Simulation summary

formula, space group, system, functional, cell volume per atom [Å³/atom], experiment
Ca3La3Rh3PdPt2, C2, -, PET-OMat-S (machine-learned potential), 23.8, -
CsAgAsCl6, C2, -, HSE06 hybrid DFT, 34.7, -
YFe2SiP, "I4mm, No. 107", -, r2SCAN meta-GGA, 14.1, -
TiSe2 (titanium selenide), "P2_1/c, No. 14", -, r2SCAN meta-GGA, 21.0, TiSe2 (P-3m1): volume 21.80 Å³/atom (diffraction)
In4AlAs5, I-4m2, -, HSE06 hybrid DFT, 27.3, -
chalcopyrite AgGaTe2, -, -1.5% biaxial strain in the (110) plane, PET-OMat-S (machine-learned potential), 31.2, unstrained AgGaTe2 (I-42d): volume 29.51 Å³/atom (diffraction)
chalcopyrite MgGeAs2, -, -, PET-OMAD-S (machine-learned potential), 24.6, -
NaCl-type SrO, -, +1% uniaxial strain along [110], DFT-LDA, 16.5, unstrained SrO (Fm-3m): volume 17.01 Å³/atom (diffraction)
CaMnF6 (calcium manganese fluoride), "R-3, No. 148", +1% biaxial strain in the (0001) plane, SevenNet-l3i5 (machine-learned potential), 16.9, -
SiSTe, P21/c, -, PET-OMAD-S+D3(BJ) (machine-learned potential), 25.8, -
Re2GaC (rhenium gallium carbide), "R3m, No. 160", -, GGA-PBEsol, 12.3, -
intermetallic Mg4ZnGa, "P4/mmm, No. 123", -, rev-vdW-DF2, 19.8, -
HfTaPdSb3 (hafnium tantalum palladium antimonide), "I2_12_12_1, No. 24", -, HSE06 hybrid DFT, 21.0, -
SrCaNBr, "P2/m, No. 10", -, DFT-LDA, 21.1, -
intermetallic HfNi2Cu, "P4/mmm, No. 123", -, MACE-MPA-0 (machine-learned potential), 13.8, -
YCrF6 (yttrium chromium fluoride), "R-3, No. 148", -, HSE06 hybrid DFT, 16.9, -